{"formula": "Al2In2NPAs2", "sg": "Pmm2", "xc": "WC", "remark": "doubtful: it includes the strain energy of another functional's geometry", "mixing energy relative to In4NPAs2 and Al4NPAs2 in the Pmm2 structure [meV atom⁻¹]": 35.58}
{"formula": "ZnMgS2(010) surface", "sg": "Pnma, #62", "case": "9.1 Å thick film", "xc": "DFT (LDA)", "electron affinity (EA) [eV]": 3.92}
{"formula": "NbTiO4", "sg": "Pmma, #51", "xc": "DFT-HSE06", "electronic density of states near the Fermi level (within about 0.4 eV) [states/eV per atom]": 0.133, "spin polarisation of the electronic states near the Fermi level [%]": 98.23, "maximum site-projected spin moment [μ_B]": 0.340}
{"formula": "alpha″-Fe8N(101) surface", "case": "8.3 Å thick film", "xc": "PBEsol+DMFT", "largest long-lived d-shell local moment in the paramagnetic state [μ_B]": 2.645, "maximum instantaneous local moment of a d shell [μ_B]": 2.831}
{"formula": "tetragonal scheelite BVO", "sg": "I41/a, #88", "xc": "HSEsol+SOC", "V/N [A^3/atom]": 12.3, "measured": "BiVO4 (Pbcn): volume = 13.51 Å³/atom (diffraction)"}
{"formula": "AgY5", "sg": "P4/mmm, #123", "xc": "DFT (LDA)", "V/N [A^3/atom]": 27.2}
{"formula": "Y6CaSe8", "sg": "Fm-3m, #225", "xc": "DFT-r2SCAN", "a [Å]": 11.50}
{"formula": "SrZnO2", "sg": "Pnma", "case": "(100) surface, 14.5 Å film", "xc": "BEEF-vdW", "remark": "doubtful: the cells may differ in a second way, such as a distortion that only some of them made, so their differences needn't come from the stated change", "electron affinity (EA) [eV]": 4.27}
{"formula": "Mn6Ga5", "sg": "P63/mmc", "xc": "DFT-PBEsol", "electronic density of states near the Fermi level (within about 0.4 eV) [states/eV per atom]": 0.743, "spin polarisation of the electronic states near the Fermi level [%]": 20.69, "maximum site-projected spin moment [μ_B]": 2.342}
{"formula": "IrNi5Zn4", "sg": "P4/mmm", "case": "(101) surface, 10.4 Å film", "xc": "DFT-HSE06", "WF [eV]": 4.20}
{"formula": "In4Ga3Te6Se", "sg": "P-1", "xc": "HSE12s", "electronic density of states near the Fermi level (within about 0.4 eV) [states/eV per atom]": 0.397}
{"formula": "SnCaBa", "sg": "Pnma, #62", "xc": "DFT-HSE06", "V/N [A^3/atom]": 38.4}
{"formula": "Rb2ZrBr6", "sg": "Fm-3m", "xc": "DFT-r2SCAN", "formation energy [eV per atom]": -1.99}
{"formula": "AuYSi", "sg": "P63mc, #186", "case": "neutral V_Si defect, simulation box of 24 atoms", "xc": "DFT-HSE06", "electronic density of states near the Fermi level (within about 0.4 eV) [states/eV per atom]": 0.359}
{"formula": "Sn3Si13", "sg": "Cm, #8", "case": "neutral Sn_Si defect (site 3 of 13), 48-site supercell, μ_Sn at the Sn-rich limit", "xc": "DFT-r2SCAN", "remark": "doubtful: it includes the strain energy of another functional's geometry", "E_form [eV]": 0.25}
{"formula": "In2CaTe4", "sg": "Cccm, #66", "xc": "DD-r2SCANH", "calculated width of the largest electronic gap close to EF [eV]": 1.688, "calculated energy of the lowest unoccupied state relative to the highest occupied state [eV]": 1.688}